EAM (force field) run on AgCu2Co [P2/m] finished: B0 = 126 GPa
MACE-MPA-0 (machine-learned potential) run on AlGa2In3P6 [Cm] finished: B0 = 77 GPa
PBE run on ZnLiN [P-43m] finished: B0 = 100 GPa
SevenNet-l3i5+D3(BJ) (machine-learned potential) run on AlInO3 [R32] finished: B0 = 197 GPa
PBE run on ordered Si0.5Ge0.5 [P-3m1], in the SiSn lattice finished: B0 = 19 GPa
PET-OMAD-S (machine-learned potential) run on Ti2SiGe [C2/m] finished: B0 = 127 GPa
vdW-DF-cx run on Ga3InTe2Se2 [P3m1] finished: B0 = 26 GPa
SevenNet-0 (machine-learned potential) run on NbRuO4 [P21/c] finished: B0 = 234 GPa
PBEsol run on Na5Cl4Br [I4/mmm] finished: B0 = 25 GPa
PBE run on face-centered cubic Pt finished: B0 = 257 GPa; vs measured: bulk modulus 278.3 GPa (fcc)
PET-OMAD-S (machine-learned potential) run on Sn2Ge3SiN8 [Cm] finished: B0 = 210 GPa
SevenNet-l3i5+D3(BJ) (machine-learned potential) run on Pt2SnS6 [P-31m] finished: B0 = 42 GPa
r²SCAN+D3(BJ)-ATM run on Al2AsSb [P3m1] finished: B0 = 65 GPa
CHGNet 0.3.0 (machine-learned potential) run on NbAs [I41md], in the NbP lattice finished: B0 = 288 GPa; vs measured: NbAs (tetragonal, I41md): bulk modulus 179.6 GPa (powder, 300 K, high-pressure XRD)
PET-OMat-S (machine-learned potential) run on PbSnSe2 [R-3m] finished: B0 = 46 GPa
r²SCAN+D4 run on KCsSe [F-43m] finished: B0 = 15 GPa